{"compound": "hexagonal SiGe", "space_group": "#187", "method": "Tersoff (force field)", "atomic volume [Å³/atom]": 21}
{"compound": "cubic BaZrO3", "space_group": "Pm-3m", "method": "DFT (PBEsol)", "atomic volume [Å³/atom]": 15, "measured": "volume 14.73 Å³/atom (diffraction)"}
{"compound": "Y2HfTiO7", "space_group": "Cm", "method": "WC", "atomic volume [Å³/atom]": 15}
{"compound": "hexagonal Sn3ZrV2C5", "space_group": "#194", "method": "DFT (PBE)", "atomic volume [Å³/atom]": 16}
{"compound": "TaVO5", "space_group": "I4mm", "method": "DFT (PBEsol)", "atomic volume [Å³/atom]": 17, "measured": "TaVO5 (Pnma): volume 16.19 Å³/atom (diffraction)"}
{"compound": "Cu", "method": "DFT (LDA)", "atomic volume [Å³/atom]": 11, "measured": "volume 11.49 Å³/atom (180 K, diffraction)"}
{"compound": "A-type Pr2O3", "space_group": "P-3m1", "system": "+1% biaxial strain in the (10-10) plane", "method": "MACE-MPA-0 (machine-learned potential)", "atomic volume [Å³/atom]": 16, "measured": "unstrained Pr2O3 (P321): volume 15.40 Å³/atom (diffraction)"}
{"compound": "rhombohedral ZrSiC2", "space_group": "#160", "system": "uniaxially strained by +1.6% along [0001]", "method": "DFT (PBE)", "atomic volume [Å³/atom]": 14}
{"compound": "rhombohedral AlInGa2O6", "space_group": "#146", "method": "DFT (PBEsol)", "atomic volume [Å³/atom]": 10}
{"compound": "trigonal EuMg2Bi2", "space_group": "#164", "system": "+2.4% (0001) biaxial strain", "method": "MACE-MPA-0 (machine-learned potential)", "atomic volume [Å³/atom]": 32, "measured": "unstrained EuMg2Bi2 (P-3m1): volume 30.90 Å³/atom (173 K, diffraction)"}
{"compound": "trigonal PtBi2", "space_group": "#157", "method": "DFT (PBEsol)", "atomic volume [Å³/atom]": 26, "measured": "PtBi2 (Pa-3): volume 25.09 Å³/atom (diffraction)"}
{"compound": "cubic Ni20B6Sn3", "space_group": "#225", "system": "uniaxially strained by -3% along [111]", "method": "DFT (PBEsol)", "remark": "doubtful", "atomic volume [Å³/atom]": 10, "measured": "unstrained Ni20B6Sn3 (Fm-3m): volume 10.26 Å³/atom (diffraction)"}